Simulation summary

Ge2Sc2S2Te3 (Cm), at 1.5 GPa
functional: r2SCAN+rVV10
calculated Eg^dir: 0.716 eV

monoclinic platinum palladium nickel silicide (Pt3Pd4NiSi8) (Pm, #6), +1.5% uniaxial deformation along [100]
functional: DFT-LDA
mean atomic volume: 14.2 Å³/atom

trigonal Al2PAs (P3m1, #156)
functional: DFT-LDA
calculated Eg^dir: 1.902 eV

face-centered cubic elemental ruthenium
functional: MACE-MPA-0 (machine-learned potential)
bulk modulus B: 322 GPa
measured: Ru (P63/mmc): bulk modulus = 314 GPa (single crystal, 295 K)

MoSSe (P63mc)
functional: DFT-LDA
remark: doubtful: it includes the strain energy of another functional's geometry
energy relative to the P-6m2 ordering: -7.103 meV per atom

monoclinic platinum palladium nickel silicide (Pt4Pd3NiSi8) (Pm, #6)
functional: r2SCAN meta-GGA
mean atomic volume: 14.6 Å³/atom

MnFe2Ni (P3m1)
functional: SCAN
net magnetization: 2.31 μB per atom

Zr5C2N3 (R-3m), -2.25% biaxial strain in the (0001) plane
functional: DFT (PBE)
lattice strain Δd/d0 of the (0001) planes: 1.451 %

trigonal tin platinum selenide (SnPtSe4) (P-3m1, #164), ε_biax = -0.5% in the (0001) plane
functional: r2SCAN meta-GGA
N(E) within ~0.2 eV of EF: 0.102 states/eV per atom

Pd2PtNiGe2 (P-6m2)
functional: revPBE
N(E) within ~0.2 eV of EF: 0.507 states/eV per atom

hexagonal intermetallic Y5Bi3 (P6_3/mcm, #193)
functional: WC
calculated band gap: 0.00 eV

hcp elemental lithium (P6_3/mmc, #194)
functional: PBE+D3
N(E) within ~0.2 eV of EF: 0.478 states/eV per atom
mean Fermi velocity ⟨vF⟩: 7.605 10⁵ m/s

orthorhombic strontium aluminum hafnium oxide (SrAl2HfO6) (Imm2, #44)
functional: DFT (PBE)
mean atomic volume: 10.7 Å³/atom

hexagonal intermetallic MnZn3 (P6_3/mmc, #194), +1% uniaxial deformation along [1-100]
functional: CHGNet 0.3.0 (machine-learned potential)
mean atomic volume: 14.3 Å³/atom
measured: unstrained MnZn3 (Pm-3m): volume = 14.38 Å³/atom (diffraction)

orthorhombic gallium aluminum arsenide (GaAl2As3) (Imm2, #44), under 1.5 GPa
functional: GFN1-xTB (tight binding)
mean atomic volume: 21.9 Å³/atom

tetragonal B2SbAs (P-4m2, #115)
functional: DFT (PBEsol)
bulk modulus B: 120 GPa

trigonal tantalum chromium molybdenum nitride (TaCrMo4N6) (P3m1, #156)
functional: PET-OMat-S (machine-learned potential)
lowest zone-center optical phonon frequency (negative if imaginary): 83.69 1/cm

TiSnSi2O8 (P-4m2)
functional: SCAN
remark: doubtful
hole effective mass (harmonic mean over directions): 2.056 m_0

SnGeC14 (P-4m2), -0.5% biaxial strain in the (001) plane
functional: HSE06 hybrid DFT
calculated Eg^dir: 2.854 eV

orthorhombic SnSiO4 (C222_1, #20)
functional: DFT (PBEsol)
calculated band gap: 2.93 eV

cubic intermetallic CuAl3 (Pm-3m, #221)
functional: DFT-LDA
mean atomic volume: 14.2 Å³/atom

tetragonal WTeMo2O12 (I4mm, #107), ε_biax = +2% in the (001) plane
functional: SevenNet-l3i5 (machine-learned potential)
E_strain: 16.86 meV per atom
⟨σ∥⟩ (tension positive): 9.036 GPa

HfNb3Si3Ge (Pm), +0.5% uniaxial strain along [010]
functional: DFT (PBEsol)
mean atomic volume: 15.9 Å³/atom

cubic intermetallic Mo6NiRh (Pm-3, #200)
functional: DFT (PBE)
N(E) within ~0.2 eV of EF: 1.246 states/eV per atom

rhombohedral bismuth ruthenium oxide (BiRuO3) (R3c, #161), +2.4% uniaxial deformation along [0001]
functional: r2SCAN meta-GGA
N(E) within ~0.2 eV of EF: 0.649 states/eV per atom
E_strain: 0.990 meV per atom
uniaxial stress (tension positive): 1.319 GPa

tetragonal intermetallic NiCu2Zn (P4/mmm, #123), under 6 GPa
functional: DFT (PBEsol)
resistivity–mean free path product in the basal plane: 9.282 10⁻¹⁶ Ω m²
ρλ along the c-axis: 17.77 10⁻¹⁶ Ω m²

1T-stannic selenide, ε_biax = -1.2% in the (0001) plane
functional: PET-OMAD-S+D3(BJ) (machine-learned potential)
remark: without LO-TO splitting
ω_max(Γ): 239 1/cm

monoclinic Pd2Ni2GeSi3 (Pm, #6), ε_biax = -3.6% in the (010) plane
functional: r2SCAN meta-GGA
N(E) within ~0.2 eV of EF: 0.251 states/eV per atom

GeSi5N8 (I-4), +0.75% biaxial strain in the (100) plane
functional: GFN1-xTB (tight binding)
E_strain: 1.045 meV per atom
⟨σ∥⟩ (tension positive): 2.086 GPa

trigonal WMoS2Se2 (P3m1, #156)
functional: HSE06 hybrid DFT
calculated band gap: 1.35 eV
measured: WMoS2Se2 (alloy, P63/mmc): optical gap = 1.74 eV (nanostructure, UV-Vis absorbance)

orthorhombic titanium orthosilicate (Cmmm, #65), ε_biax = -0.75% in the (001) plane
functional: vdW-DF-cx
calculated band gap: 1.06 eV

cubic magnesium copper oxide (MgCu3O4) (P-43m, #215)
functional: MACE-MPA-0 (machine-learned potential)
remark: without LO-TO splitting
ω_max(Γ): 455 1/cm